HSE06 run on PdCdF₆ (R3̄) finished: calculated band gap = 4.08 eV
GW (G0W0@r2SCAN) run on Zr₂Ba₃S₇ (I4/mmm) finished: calculated band gap = 1.56 eV [measured: Zr2Ba3S7 (P42/mnm): band gap = 1.28 eV (single crystal, 295 K, photoluminescence peak)]
HSE06 run on C₆H₁₀N₄O (P1̄) finished: calculated band gap = 5.10 eV
GW (G0W0@r2SCAN) run on PdN₂O₆ (P2₁/c) finished: calculated band gap = 3.84 eV
HSE06 run on In2V2O7 (Fd-3m) finished: calculated band gap = 1.98 eV
r2SCAN run on Co₃FeHf₂ (R3̄m) finished: calculated band gap = 0.00 eV
r2SCAN run on YMgPd2 (Fm-3m) finished: calculated band gap = 0.00 eV
HSE06 run on Na3Ho3SnS8 (R-3m) (remark: 4f levels left out) finished: calculated band gap = 1.70 eV